Simulation summary

hexagonal lutetium selenide Lu2Se(10-11) (space group P6_3/mmc)
functional: r2SCAN+rVV10
surface energy per unit area: 1.17 J m-2

Han purple (BaCuSi2O6) (space group I4/mmm)
functional: r²SCAN
mean atomic volume: 13.9 Å^3/atom
lab value: BaCuSi2O6 (I41/acd): volume 13.86 Å³/atom (diffraction)

Mg3Te2Se (space group Cmc21)
functional: r2SCAN+rVV10
density ρ: 3.66 g/cm^3
E_coh per atom: 3.36 eV per atom

trigonal Mg3Ge2O5(OH)4 (space group P31m)
functional: r²SCAN
density ρ: 3.20 g/cm^3
formation energy ΔE_cp relative to the most competing phases: -19 meV/atom
E_coh per atom: 4.68 eV per atom

rhombohedral cadmium aluminum bismuth telluride CdAlBiTe (space group R3m)
functional: r²SCAN
κ_L along a at room temperature (BTE, r2SCAN): 7.02 W/m·K
b-axis lattice thermal conductivity at room temperature from the Boltzmann transport equation with r2SCAN: 7.02 W/m·K
lattice thermal conductivity κ_L in the c direction at room temperature from the phonon BTE with the r2SCAN functional: 6.10 W/m·K
phonon mean-free-path at a normalised accumulated thermal conductivity of 0.5 at room temperature (Peierls–Boltzmann equation, r²SCAN): 100.9 nm
κ_L (avg., isotopically pure, 300 K, r2SCAN-BTE): 6.80 W/m·K
four-phonon scattering fraction for heat-carrying modes at room temperature from the Boltzmann transport equation with r2SCAN: 24.0 %

monoclinic CaGe4O9 (space group C2)
functional: HSE06
calculated VBM–CBM gap: 5.10 eV

TaSb3O7 (space group P1)
functional: r²SCAN
r2SCAN electronic dielectric constant: 5.25

triclinic copper zinc vanadium oxide Cu5Zn6V6O26 (space group P-1)
functional: r2SCAN+U
band strength A of the most intense infrared absorption: 3493 km/mol per formula unit
volume-normalised total infrared band strength: 67.42 km/mol per Å³
strongest IR peak intensity normalized to the sum of all IR intensities: 10 %
maximum zone-center phonon frequency without the nonanalytic correction: 948 cm^-1